DFT results

LiRuN [#186], +1.6% biaxial strain in the (0001) plane; TPSS; volume per atom: 13 Å³ per atom
Ag5CuSn2 [Pm], +3% uniaxial strain along [100]; PBE; volume per atom: 19 Å³ per atom
SrCaTiSnO6 [Pmm2]; rigid-ion Morse (force field) (remark: doubtful); volume per atom: 12 Å³ per atom
Cd$_{5}$S$_{2}$Se$_{2}$Te [#119], +0.75% biaxial strain in the (100) plane; PBEsol; volume per atom: 28 Å³ per atom
ScSbSe2Te [R3m]; PBE+D3(BJ); volume per atom: 26 Å³ per atom
zinc blende lead(II) telluride; PBE; volume per atom: 49 Å³ per atom [experiment: PbTe (Fm-3m): volume = 29.18 Å³/atom (diffraction)]
Sn2SSe3 [P-3m1], -1% uniaxial strain along [1-100]; PBE+D3(BJ); volume per atom: 25 Å³ per atom
CuMnO2 [P-1], -1.5% uniaxial strain along [001]; SevenNet-0 (machine-learned potential); volume per atom: 12 Å³ per atom [experiment: unstrained CuMnO2 (C2/m): volume = 11.38 Å³/atom (diffraction)]